With DFT (PBEsol), we obtain for CsRbH4N2 in Pm, monoclinic a computed band gap of 1.96 eV.

Calculations on Mg3Y3AuSi2 in P-62m, hexagonal with HSE06 hybrid DFT yield a computed band gap of 0.00 eV.

Calculations on Ga8As5Sb3 in R3m, rhombohedral with DFT (PBEsol) yield a computed band gap of 0.00 eV.

With revPBE0, we obtain for Ba2ZrTiO6 in C2/m, monoclinic (at the lattice parameters of Sr2ZrTiO6) a computed band gap of 4.82 eV. As measured, unstrained Ba2ZrTiO6 (alloy, Pm-3m) has a band gap of 3.3 eV (diffuse reflectance).

With HISS, we obtain for MgPt2In in Cmcm, orthorhombic a computed band gap of 0.00 eV.

Calculations on AuInSn in P2/m, monoclinic with optB86b-vdW yield a computed band gap of 0.00 eV.

With HISS, we obtain for MgGeAs2 in Pna21 a computed band gap of 1.92 eV.

With DFT (PBEsol), we obtain for open-framework silicon (Si24) in Cmcm, orthorhombic (+1% biaxial strain parallel to (010), zero out-of-plane strain) a computed band gap of 0.40 eV. Experiment gives unstrained Si (Cmcm) a band gap of 1.29 eV (powder, optical absorption edge).

Calculations on In3AlP4 in Amm2, orthorhombic with revPBE0 yield a computed band gap of 2.65 eV. When In3AlP4 (alloy, P63mc) is measured, the band gap is 2.05 eV (nanostructure, 300 K, cathodoluminescence).

Calculations on TaAgGe2 in P4/nmm, tetragonal with DFT (PBEsol) yield a computed band gap of 0.00 eV.

With optB88-vdW, we obtain for Tl3SbS3 in R3m, rhombohedral a computed band gap of 1.46 eV. Experimentally, it has a band gap of 1.48 eV (direct).

Calculations on Hf3S4Te2 in C2/m, monoclinic (-1% equibiaxial strain in (100)) with HISS yield a computed band gap of 0.00 eV.

Calculations on In2AlBN4 in I-4, tetragonal with r2SCAN meta-GGA yield a computed band gap of 1.82 eV.

With HSE06 hybrid DFT, we obtain for CdAlAsSe in R3m, rhombohedral (at the lattice parameters of ZnAlAsSe) a computed band gap of 2.67 eV.

Calculations on BaO2 (barium peroxide) in Immm, orthorhombic with HISS yield a computed band gap of 4.91 eV.

Calculations on Sc3ZrAs2 in P-4m2, tetragonal with HSE06 hybrid DFT yield a computed band gap of 0.00 eV.